Calculated properties

crystal, symmetry, case, functional, volume per atom [A^3/atom], lab value
BaCr2O4, Pmmn, -, r2SCAN+U, 13.5, volume = 13.37 Å³/atom (diffraction)
CuSiO3, Pnma, -, r2SCAN+U, 10.3, CuSiO3 (R-3): volume = 15.50 Å³/atom (diffraction)
Rh3Sn2Si, P-62m, -, r2SCAN meta-GGA, 18.3, -
Cu3InS4, I-42m, -, r2SCAN+rVV10, 18.9, -
Li2Al4Te7, C2, -, r2SCAN meta-GGA, 31.1, -
Cs2Hf3O8, C2/m, -, HSE06 hybrid DFT, 18.4, -
Li5Ge4, Amm2, -, GGA-PBEsol, 15.6, -
Al2AsGe4Y3Zn2, R3m, -, r2SCAN meta-GGA, 21.1, -
As3Ge4, R-3m, -, optB86b-vdW, 20.3, -
AlB2CoO6, P2_1/c, -, r2SCAN meta-GGA, 7.9, -
AgBaCuSiTe4, I-4, -, r2SCAN meta-GGA, 31.1, -
PdPtS2, P4_2/m, -, r2SCAN meta-GGA, 17.3, -
MoO3, P6_3cm, -, r2SCAN+U, 15.3, MoO3 (Pnma): volume = 12.69 Å³/atom (diffraction)
Al2Pd3Zn, Pmma, -, r2SCAN meta-GGA, 14.1, -
LuO3Sc, P6_3cm, -, PBE0, 12.9, -
Al3B3H3O12Y, R3, -, r2SCAN+rVV10, 8.3, -
Ir7Si, P4/mmm, -, r2SCAN meta-GGA, 14.0, -
Pd3Zn2, Cmmm, -, r2SCAN meta-GGA, 14.2, -
CoFeLi2O4, R-3m, -, r2SCAN+U, 8.5, -
LaAlN2, Pbca, no spin, r2SCAN meta-GGA, 14.2, -
Co3Mn7O11, Pm, -, r2SCAN+U, 10.7, -
Bi3In, R-3m, -, r2SCAN+rVV10, 31.9, -
F6FeNi2, Pbcn, -, r2SCAN+U, 11.4, -
Be15O16Zn, P3m1, -, r2SCAN meta-GGA, 7.1, -